PBEsol+DMFT run on V₂Sn intermetallic in I4/mmm, at 6 GPa finished: largest lasting moment of a d shell in the paramagnet = 0.211 μB, largest instantaneous moment of a d shell = 1.908 μB, mass enhancement of the quasiparticles = 1.330
HSE06 hybrid DFT run on Mg₃TeS₂ in Cmc2₁ finished: calculated band gap = 3.7 eV
DFT (PBEsol) run on ordered Si₀.₈₇₅Ge₀.₁₂₅ in P4̄3m finished: volume = 20 Å³/atom
DFT (PBEsol) run on SrZn2O3 in Immm finished: calculated smallest direct gap = 1.914 eV
DFT (PBEsol) run on In3AlSbP3 in Pmm2 (remark: without LO-TO splitting) finished: top optical phonon = 391 cm-1
HSE06 hybrid DFT run on AlHfZn₄ intermetallic in P6/mmm finished: density of states within about 0.2 eV of the Fermi level = 0.211 states/eV per atom
HSE06+BSE run on RbMgTlF4 in I4mm, -1.2% biaxial strain in the (001) plane finished: binding energy of the lowest direct exciton = 0.939 eV, energy of the lowest bright exciton = 4.319 eV, refractive index at 589 nm with excitons = 1.819
rVV10 run on I₈Br₃Cl in P1 finished: shear modulus (Hill average) = 4.05 GPa, Young's modulus (Hill average) = 11.02 GPa, highest zone-centre vibration of the computed cell = 195.0 cm⁻¹, energy of mixing from I2Br and I2Cl in the C2 structure = 0.520 meV/atom, Poisson's ratio (Hill average) = 0.360
r2SCAN meta-GGA run on Y₂SiC₂N₆ in C2/m finished: density = 3.554 g/cm³, mean distance to the nearest neighbour = 1.502 Å, lattice constant a = 14.20 Å, lattice constant b = 3.707 Å, lattice constant c = 5.588 Å, β of the conventional cell = 93.80 °
PBEsol+DMFT run on iridium palladium silicide (IrPdSi) in F4̄3m (remark: doubtful: differences from other cells or methods may come from unequal k-meshes, smearings or other settings) finished: largest lasting moment of a d shell in the paramagnet = 0.014 μB, largest instantaneous moment of a d shell = 0.785 μB, mass enhancement of the quasiparticles = 1.010
r2SCAN meta-GGA run on KAcSeTe in R3m finished: lowest optical phonon at the zone centre (negative if imaginary) = 80.14 cm⁻¹, mean electronic relative permittivity = 4.880, long-wavelength refractive index (mean over directions) = 2.209, birefringence (extraordinary less ordinary index) = -0.266
HSE06 hybrid DFT run on ordered Ga₀.₅Al₀.₅N in Pmc2₁, -3% (001) biaxial strain finished: calculated smallest direct gap = 4.591 eV, energy relative to the unstrained cell = 31.25 meV/atom, mean in-plane stress, positive in tension = -15.84 GPa
r2SCAN meta-GGA run on lithium zirconium ruthenium arsenide (LiZrRuAs) in F4̄3m finished: energy of formation = -0.7 eV/atom
r2SCAN meta-GGA run on potassium platinum telluride (K₂PtTe₂) in Cmc2₁ finished: static permittivity = 10
HSE06 hybrid DFT run on hafnium scandium boride (HfScB₄) in P6/mmm finished: volume = 10 Å³/atom
DFT (PBEsol) run on TiAg₅ intermetallic in P4/mmm finished: calculated band gap = 0.0 eV
r2SCAN meta-GGA run on C15 MgZn₂ finished: volume = 16 Å³/atom; vs experiment: MgZn2 (P63/mmc): volume 16.23 Å³/atom (diffraction)
HSE06 hybrid DFT run on lanthanum scandium tin nitride (La₂Sc₂Sn₂N) in I4/mmm finished: calculated band gap = 0.0 eV
HSE06 hybrid DFT run on HfNbAsP in P6₃mc (remark: doubtful: it includes the strain energy of another functional's geometry) finished: energy of formation = -1.1 eV/atom
DFT (PBEsol) run on Zr₂CN in Pmma finished: phonon-limited resistivity at 300 K = 31 μΩ cm
r²SCAN+D3(BJ)+SOC run on tantalum niobium germanide (TaNbGe) in Fmmm, uniaxial [001] strain of -1% finished: volume = 17 Å³/atom
HSE06 hybrid DFT run on Ga₆AsP₂Sb₃ in C2/m, fixed In₆AsP₂Sb₃ cell finished: density of states within about 0.4 eV of the Fermi level = 0.361 states/eV per atom
PET-OMat-S (machine-learned potential) run on rubidium yttrium sulfide (RbYS₂) in P6₃/mmc, +0.75% (101̄0) biaxial strain (remark: without LO-TO splitting) finished: top optical phonon = 298 cm-1
BLYP run on copper tin oxide (CuSnO₂) in P6₃/mmc finished: net moment = 0.3 μB/atom